Formula & Space group & System & Functional & Remark & Result & measured \\
\hline
triclinic Ni-Pd compound Ni$_{2}$Pd$_{13}$ & P-1, #2 & - & r2SCAN & - & shear modulus G 58 GPa; Young's modulus of elasticity 156 GPa & - \\
triclinic ordered Sb$_{2}$Se$_{2.625}$S$_{0.375}$ & P-1, #2 & tin substituting for antimony (Sn$_{Sb}$) & the study of a defect (r²SCAN+rVV10, against HSE06's band edges) & - & formation energy of the defect with the Fermi level at mid-gap, under growth conditions that favour it 0.30 eV & - \\
tetragonal Ba$_{2}$SbH & P4/nmm, #129 & - & r²SCAN+rVV10, without spin-orbit coupling, averaged at 300 K, over all directions & - & average hole effective mass 0.42 m0 & - \\
orthorhombic Cr$_{5}$B$_{6}$ (chromium boride) & Cmmm, #65 & (131) face & PET-MAD, on structures that it relaxed and DFT didn't & on (131), next to B and Cr & E$_{ads}$(dissociated H$_{2}$O, adjacent fragments, MLIP//MLIP) -0.82 eV & - \\
rhombohedral MgSbO$_{3}$(0001) surface & R3, #146 & - & r2SCAN & - & surface energy γ 0.22 J m-2 & - \\
PmTiSbO6 & P312 & - & HSE06 & - & cell volume per atom 13.0 Å³/atom & - \\
hexagonal SmZnGe (samarium zinc germanide) & P6$_{3}$/mmc, #194 & - & r2SCAN & - & crystal density 7.60 g/cm^3; signed distance to the hull of all other phases (positive above) -84 meV atom⁻¹; N(E$_{F}$) 0.23 per eV per atom & - \\
monoclinic Ag$_{8}$Cd$_{3}$Ge$_{4}$TaTe$_{12}$Se$_{4}$(201) surface & Cm, #8 & - & r²SCAN+rVV10 & - & surface energy γ 0.36 J m-2 & - \\
tetragonal In$_{2}$TeO$_{6}$ (indium tellurate) & P4$_{2}$/mnm, #136 & - & r2SCAN & - & shear modulus G 79 GPa; Young's modulus of elasticity 208 GPa & - \\
Sm5Zn4In & P4/mmm & (111) surface & r2SCAN & - & surface energy γ 1.06 J m-2 & - \\
Bi2Mg4O9 & P-3c1 & - & r2SCAN & - & shear modulus G 77 GPa; Young's modulus of elasticity 195 GPa & - \\
pyrochlore In$_{2}$Pt$_{2}$O$_{7}$ & - & - & HSE06 & - & calculated electronic band gap 3.82 eV & - \\
trigonal Ti$_{6}$C (titanium carbide) & P-31m, #162 & (0001) face & r2SCAN & - & surface energy γ 2.30 J m-2 & - \\
Ba3SnO4 & Pmn21 & - & r2SCAN & - & surface oxygen vacancy formation energy 4.20 eV & - \\
tetragonal lanthanum orthovanadate & - & - & G0W0@r²SCAN & - & calculated G0W0 band gap 5.22 eV & LaVO4 (monoclinic monazite, P21/c): band gap 3.5 eV (powder) \\
cubic spinel zinc aluminum sulfide & - & - & HSE06 & - & calculated electronic band gap 3.43 eV & band gap 3.5 eV (single crystal, 300 K, optical absorption edge) \\
monoclinic CrYO$_{4}$F & C2/m, #12 & - & r2SCAN & - & incompressibility 77 GPa & - \\
tetragonal SrAl$_{2}$Te$_{4}$ (strontium aluminum telluride) & I422, #97 & - & r²SCAN+rVV10 & - & cell volume per atom 33.0 Å³/atom & - \\
tetragonal FeNi$_{12}$Si$_{3}$ (iron nickel silicide) & P4/mmm, #123 & - & r2SCAN & - & crystal density 8.33 g/cm^3; signed distance to the hull of all other phases (positive above) 12 meV atom⁻¹; energy of cohesion 5.00 eV atom⁻¹; N(E$_{F}$) 0.51 per eV per atom & - \\
B1 indium monoantimonide & - & - & r²SCAN+rVV10 & - & calculated electronic band gap 0.00 eV & InSb (F-43m): band gap 0.17 eV (298 K) \\
orthorhombic BaCuScTe$_{3}$ (barium copper scandium telluride) & Cmcm, #63 & - & r²SCAN+rVV10 & - & ΔE$_{f}$ -1.37 eV atom⁻¹ & - \\
brannerite-type magnesium metavanadate & - & - & r2SCAN & - & shear modulus G 39 GPa; Young's modulus of elasticity 96 GPa & - \\
orthorhombic BaCuAs$_{2}$ (barium copper arsenide) & Cmcm, #63 & (131) face & r²SCAN+rVV10 & - & work function 3.57 eV & - \\
orthorhombic BaB$_{2}$Se$_{6}$ & Cmce, #64 & - & r2SCAN & - & hole polaron level depth (ε$_{pol}$ − E$_{VBM}$) 0.44 eV; hole self-trapping energy 0.05 eV & - \\
HgCrO4 & Cmcm & - & HSE06 & - & calculated lowest direct bandgap 2.73 eV; calculated band-gap energy (incl. SOC) 2.69 eV & - \\
orthorhombic PrRhSi$_{2}$ (praseodymium rhodium silicide) & Cmcm, #63 & (001) face & r2SCAN & - & surface energy γ 1.34 J m-2 & - \\
orthorhombic CaInBr$_{3}$ (calcium indium bromide) & Cmcm, #63 & - & r2SCAN & - & magnetic moment 0.00 Bohr magnetons per atom & - \\
trigonal Ti$_{6}$O (titanium oxide) & P-31m, #162 & (2-1-11) face & r2SCAN & - & work function 3.89 eV & - \\
orthorhombic Ga$_{2}$GeS & Pna2$_{1}$, #33 & - & r2SCAN & - & magnetic moment 0.00 Bohr magnetons per atom & - \\
rhombohedral Bi$_{8}$Se$_{3}$ (bismuth selenide) & R-3m, #166 & - & r²SCAN+rVV10 & - & crystal density 8.87 g/cm^3; signed distance to the hull of all other phases (positive above) 7 meV atom⁻¹; energy of cohesion 2.76 eV atom⁻¹; N(E$_{F}$) 0.06 per eV per atom & - \\
tetragonal La-Cu-Ag compound La$_{5}$CuAg$_{4}$ & P4/mmm, #123 & neutral vacant lanthanum site (Va$_{La}$) & r2SCAN & - & net moment change per monovacancy (ΔM$_{vac}$) 0.00 μ_B & - \\
monoclinic La$_{18}$Mn$_{8}$AlSb$_{36}$ (lanthanum manganese aluminum antimonide) & C2, #5 & - & r2SCAN & - & crystal density 6.53 g/cm^3; signed distance to the hull of all other phases (positive above) 30 meV atom⁻¹; energy of cohesion 3.97 eV atom⁻¹; N(E$_{F}$) 0.27 per eV per atom & - \\